Computed values

## monoclinic TiMo3Se4Te4 [Pm]
rMS-RPBEl results
density of states within about 0.4 eV of the Fermi level: 0.369 states/eV per atom

## orthorhombic Al6Ni5 [Immm]
BEEF-vdW results
density of states within about 0.4 eV of the Fermi level: 0.414 states/eV per atom

## monoclinic IrPd2CoGe8 [C2], pressurized to 6 GPa
MS-PBEl results
density of states within about 0.4 eV of the Fermi level: 0.286 states/eV per atom

## orthorhombic PtPdSr6Ba4 [Pmmm]
BEEF-vdW results
density of states within about 0.4 eV of the Fermi level: 1.027 states/eV per atom

## monoclinic Pt3Co7Fe2 [Cm], under biaxial strain of -3% in the (001) plane, other dimensions fixed
r²SCAN results
density of states within about 0.4 eV of the Fermi level: 0.782 states/eV per atom
spin polarisation near the Fermi level: -64.65 %
largest spin moment on one atom: 2.910 μB

## monoclinic RhPtCa2Si2 [P21/m], under biaxial strain of +1.5% in the (001) plane, other dimensions fixed
AM05 results
density of states within about 0.4 eV of the Fermi level: 0.596 states/eV per atom

## tetragonal ZnPtRuTi [I-4m2], in the TiCoPtZn lattice
HSE06 results
density of states within about 0.4 eV of the Fermi level: 0.094 states/eV per atom

## trigonal Sb5AlN3As3 [P3m1]
MVS results
density of states within about 0.4 eV of the Fermi level: 0.347 states/eV per atom

## TiCoNiAl [F-43m]
PBEsol results
density of states within about 0.4 eV of the Fermi level: 0.834 states/eV per atom
spin polarisation near the Fermi level: -4.14 %

## orthorhombic Sn3PdP4 [Fmm2]
vdW-DF2 results
density of states within about 0.4 eV of the Fermi level: 0.145 states/eV per atom

## Nb2WCo5Ni4 [Pmm2]
v2-sregTM results
density of states within about 0.4 eV of the Fermi level: 0.572 states/eV per atom
spin polarisation near the Fermi level: -12.25 %

## hexagonal Cu2LuYSi2 [P-6m2]
GAM results
density of states within about 0.4 eV of the Fermi level: 0.390 states/eV per atom

## hematophanite (Fe3Pb4O8Cl), pressurized to 6 GPa
WC results
density of states within about 0.4 eV of the Fermi level: 0.399 states/eV per atom
spin polarisation near the Fermi level: -48.67 %
largest spin moment on one atom: 3.712 μB
observed: Fe3Pb4O8Cl (P4/mmm): ordered moment 3.94 μB (for Fe, at 10 K, by neutron diffraction, on a powder)

## monoclinic IrCoTi8 [P21/m], +0.75% shear deformation between [001] and [100]
LDA results
density of states within about 0.4 eV of the Fermi level: 1.322 states/eV per atom

## orthorhombic WAs [Cmcm]
mBEEF results
density of states within about 0.4 eV of the Fermi level: 0.546 states/eV per atom

## cubic Zn12Mn [Im-3]
PBEsol results
density of states within about 0.4 eV of the Fermi level: 0.407 states/eV per atom
spin polarisation near the Fermi level: -9.31 %
largest spin moment on one atom: 2.324 μB

## orthorhombic V2Ni4Ge5 [Ibam], +1% [100] uniaxial strain
r2SCAN+rVV10 results
density of states within about 0.4 eV of the Fermi level: 0.640 states/eV per atom

## monoclinic SnNi2Sr2Si3 [Cm], +1.5% [100] uniaxial strain
SG4 results
density of states within about 0.4 eV of the Fermi level: 0.467 states/eV per atom

## orthorhombic Bi3Pd8Sr4Sb [Fmm2], biaxially strained by +3% in the (010) plane
r2SCAN+SOC results
density of states within about 0.4 eV of the Fermi level: 0.441 states/eV per atom

## orthorhombic Ag4Pd4La3 [Immm], in the La3Pd4Zn4 lattice
PBEsol results
density of states within about 0.4 eV of the Fermi level: 0.470 states/eV per atom
shear modulus (Hill average): 22.75 GPa
Young's modulus (Hill average): 64.51 GPa
Poisson's ratio (Hill average): 0.418
longitudinal speed of sound in a polycrystal: 4.069 km/s
transverse speed of sound in a polycrystal: 1.531 km/s

## trigonal AlTi3Zr3Hf [P3m1]
r²SCAN results
density of states within about 0.4 eV of the Fermi level: 0.947 states/eV per atom

## cubic AuW2Se4 [Fd-3m]
LDA results
density of states within about 0.4 eV of the Fermi level: 1.004 states/eV per atom

## trigonal Re2Sn2Se5Te3 [P3m1], pressurized to 2 GPa
r2SCAN+rVV10 results
remark: doubtful: the average over energy may be far from the value at the Fermi level itself, and can even change the other way
density of states within about 0.4 eV of the Fermi level: 0.526 states/eV per atom

## tetragonal Al3Au8CoTi4 [P4/mmm], pressurized to 8 GPa
HSE06 results
density of states within about 0.4 eV of the Fermi level: 0.368 states/eV per atom
spin polarisation near the Fermi level: 15.65 %
largest spin moment on one atom: 1.984 μB

## orthorhombic Pt13Cr3 [Amm2], in the Cr3Ir13 lattice
HSE06 results
density of states within about 0.4 eV of the Fermi level: 0.597 states/eV per atom
spin polarisation near the Fermi level: 30.60 %
largest spin moment on one atom: 3.184 μB

## tetragonal Al6MnLa [P4/mmm], AFM, alternating (110) planes
HSE06 results
density of states within about 0.4 eV of the Fermi level: 0.384 states/eV per atom
largest spin moment on one atom: 3.422 μB

## trigonal Pt2VSSe5 [P3m1], treated as non-magnetic
r2SCAN+rVV10 results
density of states within about 0.4 eV of the Fermi level: 0.491 states/eV per atom

## orthorhombic W3VSe8 [Pmm2]
TASK results
density of states within about 0.4 eV of the Fermi level: 0.253 states/eV per atom

## hexagonal Nb4GeC3 [P63/mmc]
TM results
density of states within about 0.4 eV of the Fermi level: 0.421 states/eV per atom

## trigonal Ti7TaN4 [P3m1]
PBEsol results
density of states within about 0.4 eV of the Fermi level: 0.719 states/eV per atom

## cubic Zr3As4 [I-43d], -1.6% [001] uniaxial strain
r²SCAN results
density of states within about 0.4 eV of the Fermi level: 0.212 states/eV per atom
energy relative to the unstrained cell: 2.859 meV/atom
uniaxial stress, positive in tension: -2.937 GPa

## trigonal Zr2WTaS8 [P3m1]
GFN1-xTB (tight binding) results
remark: doubtful: it relaxed to a cell whose proportions differ from the given one's by over 8%
density of states within about 0.4 eV of the Fermi level: 0.412 states/eV per atom